compound  space group  case  functional  result  experiment
Ta2O5 (tantalum pentoxide)  Cmmm, orthorhombic  -  optB88-vdW  formation energy -3.15 eV per atom  Ta2O5 (phase not stated): formation enthalpy -2090 kJ/mol (298 K)
Li2CoCl4  Cmmm  -1.5% biaxial strain in the (001) plane  PBE  magnetic moment 0.43 μB per atom  unstrained Li2CoCl4 (Cmmm): saturation moment per atom 0.34 μB (powder, in a saturating field, 2.5 K, SQUID magnetisation at 70 kOe)